DFT results

HSEsol run on Na3Sn2ClF6 (R-3c) finished: lattice parameter a = 5.687 angstrom, unit-cell edge length c = 42.913 angstrom [experimental value: a = 5.741, c = 43.503 Å (296 K, X-ray diffraction)]
revPBE run on HoIr2 (Fd-3m) finished: lattice parameter a = 7.589 angstrom [experimental value: a = 7.503 Å (diffraction)]
PBE0 run on marcasite-type iron diselenide finished: Fe spin moment = 0.00 Bohr magnetons
r²SCAN run on Sr2AlNbO6 (strontium aluminum niobate) (Fm-3m), on the r2SCAN+D4 structure (remark: of the electrons alone, at long wavelengths) finished: index of refraction (n) = 2.06, optical birefringence = 0.000
BEEF-vdW run on CaF2 (Fm-3m) finished: V/N = 14.3 Å3/atom [experimental value: volume = 13.59 Å³/atom (diffraction)]
r²SCAN+D4, with PBEsol+U's ε∞ run on Pb4FeSb6S14 (P2_1/c) finished: ε(0) = 46.4 [experimental value: static permittivity = 50 (jamesonite, 295 K, at 24 GHz)]
revPBE+D3 run on hexagonal Laves phase TaFe2 finished: V/N = 12.4 Å3/atom
revPBE+D3 run on cubic rubidium calcium fluoride finished: calculated minimum direct energy gap = 6.83 eV [experimental value: band gap = 10.9 eV]
r²SCAN run on Na6Si3OS8 (P2_1/c) finished: V/N = 22.0 Å3/atom
vdW-DF2 run on Na2Ga2GeS6 (Fdd2) finished: E_form = -0.89 eV per atom
revPBE+D3 run on scheelite-type barium tungstate finished: shear modulus of a randomly oriented polycrystal = 24.7 GPa, E_iso = 64.6 GPa, isotropic Poisson's ratio = 0.309, stiffness matrix element C11 = 89.7 GPa, stiffness matrix element C12 = 48.9 GPa, stiffness matrix element C13 = 38.8 GPa
evGW0 run on YAG garnet, on the r2SCAN structure finished: calculated band gap = 7.74 eV [experimental value: band gap = 8.0 eV]
RPBE run on rock-salt LiBr (Fm-3m) finished: V/N = 22.2 Å3/atom [experimental value: volume = 20.81 Å³/atom (diffraction)]
AM05 run on face-centered cubic lead finished: lattice parameter a = 4.945 angstrom [experimental value: a = 4.94 Å (fcc, 293 K)]
r²SCAN+D3 run on orthorhombic LaGaO3 (Pnma) (remark: of the electrons alone, at long wavelengths) finished: index of refraction (n) = 2.15, optical birefringence = 0.0372
r²SCAN+D3 run on CuAl2-type iron digermanide finished: Fe spin moment = 2.00 Bohr magnetons [experimental value: ordered moment = 1 μB (for Fe, 4.2 K, approximate)]
HSEsol run on CsInCl3 (I4/m) finished: calculated minimum direct energy gap = 2.84 eV [experimental value: optical gap = 2.9 eV (charge-ordered distorted double perovskite, 300 K, optical absorbance in diamond anvil cell)]
r²SCAN run on Sr2Si5N8 (Pmn21) finished: lattice parameter a = 5.706 angstrom, unit-cell parameter b = 6.833 angstrom, unit-cell edge length c = 9.327 angstrom
PBE0 run on BaPd(IO3)4 (P1) finished: V/N = 17.5 Å3/atom [experimental value: volume = 16.60 Å³/atom (293 K, diffraction)]
revPBE+D3 run on rutile-type zinc fluoride finished: ε(0) = 8.5
LDA run on BaZnF4 (barium zinc fluoride) (Cmc2_1) finished: calculated band gap = 4.70 eV
RPBE run on beta-brass (CuZn) finished: shear modulus of a randomly oriented polycrystal = 30.4 GPa, E_iso = 83.0 GPa, isotropic Poisson's ratio = 0.364, stiffness matrix element C11 = 108 GPa, stiffness matrix element C12 = 98.3 GPa, stiffness matrix element C13 = 98.3 GPa [experimental value: shear modulus = 36.9 GPa (298 K, Hill average of single-crystal elastic constants, ultrasonic), Poisson's ratio = 0.356 (298 K, adiabatic, Hill average of single-crystal elastic constants, ultrasonic), C11 = 129.1 GPa (bcc, single crystal, ordered), C12 = 109.7 GPa (experiment); CuZn (bcc): Young's modulus = 98.067 GPa (polycrystal)]
r²SCAN+D3 run on Cs2CO3 (cesium carbonate) (P2_1/c) finished: V/N = 20.7 Å3/atom [experimental value: volume = 21.21 Å³/atom (diffraction)]
HSE06+D3 run on LiSrAlF6 (P-31c) finished: lattice parameter a = 5.043 angstrom, unit-cell edge length c = 10.205 angstrom [experimental value: a = 5.084, c = 10.21 Å (LiCaAlF6 type)]